{"formula": "Ag2SnBr6", "sg": "Fm-3m", "xc": "DFT-PBEsol", "remark": "without LO-TO splitting", "highest zone-center phonon frequency [cm-1]": 230}
{"formula": "W₂MoSi₆", "sg": "C222", "xc": "DFT-PBE", "remark": "without LO-TO splitting", "highest zone-center phonon frequency [cm-1]": 411}
{"formula": "hafnium germanate", "sg": "P4̄2₁m", "xc": "DFT-r2SCAN", "remark": "without LO-TO splitting", "highest zone-center phonon frequency [cm-1]": 836}
{"formula": "lead selenide", "case": "two-dimensional crystal, -0.5% in-plane uniaxial strain perpendicular to the shortest lattice vector", "xc": "PET-OMat-S (machine-learned potential)", "remark": "without LO-TO splitting", "highest zone-center phonon frequency [cm-1]": 164}
{"formula": "ordered Hg₀.₂₅Zn₀.₇₅S₀.₇₅Se₀.₂₅", "sg": "P3m1", "xc": "DFT-r2SCAN", "remark": "without LO-TO splitting", "highest zone-center phonon frequency [cm-1]": 336}
{"formula": "anatase hafnium oxide", "sg": "I4₁/amd", "case": "biaxially strained by +1% in the (001) plane", "xc": "DFT-r2SCAN", "remark": "without LO-TO splitting", "highest zone-center phonon frequency [cm-1]": 641, "measured": "unstrained HfO2 (P21/c): highest zone-centre phonon = 773 cm⁻¹ (Raman scattering)"}
{"formula": "ZrSi₅C₅Sn", "sg": "Cm", "xc": "PET-OMat-S (machine-learned potential)", "remark": "without LO-TO splitting", "highest zone-center phonon frequency [cm-1]": 828}
{"formula": "ordered Hg₀.₅Zn₀.₅Se₀.₅Te₀.₅", "sg": "R3m", "case": "biaxially strained by -1.2% in the (0001) plane", "xc": "PET-OMAD-S+D3(BJ) (machine-learned potential)", "remark": "without LO-TO splitting", "highest zone-center phonon frequency [cm-1]": 222}
{"formula": "ordered In₀.₅Ga₀.₅P₀.₅As₀.₅", "sg": "R3m", "case": "+2.4% (0001) biaxial strain, out-of-plane dimension fixed", "xc": "DFT (LDA)", "remark": "without LO-TO splitting", "highest zone-center phonon frequency [cm-1]": 310}
{"formula": "ε-TiH2", "sg": "I4/mmm", "xc": "DFT-PBEsol", "remark": "without LO-TO splitting", "highest zone-center phonon frequency [cm-1]": 1375}
{"formula": "hexagonal diamond silicon", "case": "+2.4% [0001] uniaxial strain, lateral dimensions fixed", "xc": "DFT-PBEsol", "remark": "without LO-TO splitting", "highest zone-center phonon frequency [cm-1]": 496, "measured": "unstrained Si (4-layer polytype, P63/mmc): highest zone-centre phonon = 516 cm⁻¹ (powder, Raman at room temperature)"}
{"formula": "RuAl₂", "sg": "I4/mmm", "case": "+2% [100] uniaxial strain", "xc": "DFT-PBEsol", "remark": "without LO-TO splitting", "highest zone-center phonon frequency [cm-1]": 449}
{"formula": "zinc-blende iron mononitride", "case": "biaxially strained by -2.4% in the (001) plane", "xc": "DFT-PBEsol", "remark": "without LO-TO splitting", "highest zone-center phonon frequency [cm-1]": 676}
{"formula": "Rb₂CsScF₆", "sg": "I4/m", "xc": "DFT (LDA)", "remark": "without LO-TO splitting", "highest zone-center phonon frequency [cm-1]": 520}
{"formula": "cubic strontium titanate", "sg": "Pm3̄m", "case": "-0.5% [001] uniaxial strain", "xc": "AM05", "remark": "without LO-TO splitting", "highest zone-center phonon frequency [cm-1]": 539, "measured": "unstrained SrTiO3 (cubic perovskite, Pm-3m): highest zone-centre phonon = 546 cm⁻¹ (earlier experimental reports)"}
{"formula": "HfV₃O₈", "sg": "C222", "xc": "PET-OMat-S (machine-learned potential)", "remark": "without LO-TO splitting", "highest zone-center phonon frequency [cm-1]": 767}
{"formula": "Y2Te2S", "sg": "R-3m", "case": "on the lattice of Bi2Te2S", "xc": "PBE+D3(BJ)", "remark": "without LO-TO splitting", "highest zone-center phonon frequency [cm-1]": 224}
{"formula": "PbMg₃S₄", "sg": "R3m", "xc": "MACE-MPA-0 (machine-learned potential)", "remark": "without LO-TO splitting", "highest zone-center phonon frequency [cm-1]": 358}
{"formula": "lanthanum disilicide", "sg": "P6/mmm", "case": "constrained to the LaGa₂ lattice", "xc": "DFT-PBE", "remark": "without LO-TO splitting", "highest zone-center phonon frequency [cm-1]": 271}
{"formula": "tetragonal barium titanate", "sg": "P4mm", "case": "under an applied pressure of 7.5 GPa", "xc": "PET-OMat-S (machine-learned potential)", "remark": "without LO-TO splitting", "highest zone-center phonon frequency [cm-1]": 517, "measured": "BaTiO3 (P4mm) at ambient pressure: highest zone-centre phonon = 519 cm⁻¹ (polycrystal, Raman)"}
{"formula": "Al2PBr", "sg": "R3m", "case": "on the lattice of Ga2PBr", "xc": "PBE+D3(BJ)", "remark": "without LO-TO splitting", "highest zone-center phonon frequency [cm-1]": 481}
{"formula": "tungsten disulfide", "case": "two-dimensional crystal, in-plane εxx = εyy = +1.5%", "xc": "rVV10", "remark": "without LO-TO splitting", "highest zone-center phonon frequency [cm-1]": 407}
{"formula": "ordered Hf₀.₅Zr₀.₅O₂", "sg": "P4̄m2", "case": "under an applied pressure of 12 GPa", "xc": "DFT-PBEsol", "remark": "without LO-TO splitting", "highest zone-center phonon frequency [cm-1]": 702}
{"formula": "zinc-blende aluminum phosphide", "xc": "DFT (LDA)", "remark": "without LO-TO splitting", "highest zone-center phonon frequency [cm-1]": 441, "measured": "zone-centre TO phonon = 13.2 THz"}